First-principles data

Formula, Symmetry, Method, Remark, Result, expt.
TiPdSi, P-62m, r²SCAN, -, heat of formation -0.83 eV per atom, -
SrLaFeO4, I4mm, "r²SCAN linear response, Monte Carlo", -, linear-response Néel temperature TN 377 K, "SrLaFeO4 (K2NiF4 type, I4/mmm): Néel temperature 380 K"
KB2O3F, P3, r²SCAN, -, heat of formation -2.71 eV per atom, -
CsFe2O3F, P6322, PBE, -, net spin moment 0.00 μB per atom, -
HfZr2O6, P21/c, r²SCAN, -, calculated energy band gap 4.25 eV, -
AgVOF5, P4, r²SCAN+U+rVV10, -, theoretical density 3.68 g/cm³; energy relative to competing phases 74 meV per atom, -
B2 PdZn, Pm-3m, r²SCAN, -, net spin moment 0.00 μB per atom, -
PbMnO3, P63/mmc, PBE, -, bulk modulus B0 127 GPa, -
URh2Ge2, P4/nmm, r²SCAN, -, theoretical density 10.98 g/cm³; energy relative to competing phases -26 meV per atom; energy of cohesion 5.53 eV per atom; DOS at EF 0.79 per eV per atom, -
NiAsSe, P213, PBE, -, volume per atom 16.9 A^3/atom, volume 16.66 Å³/atom (diffraction)
Mn3Fe3Si2, Im-3m, PBE, -, net spin moment 1.45 μB per atom, -
KSnP, P63mc, DD-r²SCANH with spin-orbit coupling, -, calculated energy band gap 1.75 eV, -
delta-LiV2O5, -, r²SCAN, -, heat of formation -2.56 eV per atom, -
LiFe4RuO8, C2/m, r²SCAN+U, -, largest site-resolved magnetic moment 3.91 μB; saturation magnetic polarisation Js 0.08 T; energetic preference for ferromagnetism over the lowest-lying alternative ordering -178 meV per magnetic atom, -
NdBO3, P-1, PBE0, 4f levels left out, calculated direct band gap 7.66 eV, -
Li2BaSiSe4, Ama2, HSEsol, -, heat of formation -1.38 eV per atom, -
InTe, Fm-3m, r²SCAN, -, theoretical density 6.66 g/cm³; DOS at EF 0.49 per eV per atom, InTe (I4/mcm): density 6.29 g/cm³ (298 K)
La3Sn2Si, Cmcm, r²SCAN, -, net spin moment 0.00 μB per atom, -
MnAs2O6, P-31m, r²SCAN, -, largest site-resolved magnetic moment 4.30 μB; saturation magnetic polarisation Js 0.00 T; energetic preference for ferromagnetism over the lowest-lying alternative ordering -6 meV per magnetic atom, -
PaNS, P4/nmm, r²SCAN, -, heat of formation -2.12 eV per atom, -
Ta5C3S4, P3m1, PBE, -, theoretical density 8.82 g/cm³; energy relative to competing phases 35 meV per atom; energy of cohesion 7.23 eV per atom; DOS at EF 0.46 per eV per atom, -
VF3, Im-3, r²SCAN, -, volume per atom 13.0 A^3/atom, VF3 (R-3c): volume 12.95 Å³/atom (diffraction)
MnTcF6, P2/c, r²SCAN, -, volume per atom 13.5 A^3/atom, -
LiMoSe2, P-1, r²SCAN, -, net spin moment 0.00 μB per atom, -